## wurtzite cadmium telluride (P6$_3$mc), uniaxial [0001] strain of -0.5%
optB88-vdW results
theoretical smallest direct gap: 0.492 eV
measured: CdTe (wurtzite, P63mc): band gap = 1.53 eV (nanostructure, micro-photoluminescence)

## BeMgZn$_2$Te$_4$ (P-42m)
MACE-MPA-0 (machine-learned potential) results
energy of formation: -0.5 eV/atom

## VGa$_3$ (I4/mmm)
hybrid DFT (HSE06) results
energy of formation: -0.2 eV/atom

## NaCl-type cesium fluoride, uniaxial [001] strain of +0.8%
DFT (LDA) results
remark: doubtful
hole mass (harmonic mean over directions): 1.878 m_e

## HfZrAl (P6$_3$/mmc)
PET-OMat-S (machine-learned potential) results
volume: 20 Å³/atom

## In$_3$B$_2$NAs$_4$ (R3m)
HISS results
volume: 19 Å³/atom

## NaCuS (F-43m)
mBEEF results
energy of formation: -0.6 eV/atom

## zirconium silicate (I-4m2)
HSE06+BSE results
binding energy of the lowest direct exciton: 0.709 eV
refractive index at 589 nm with excitons: 1.982
measured: ZrSiO4 (zircon, I41/amd): refractive index = 1.925 (at 589 nm)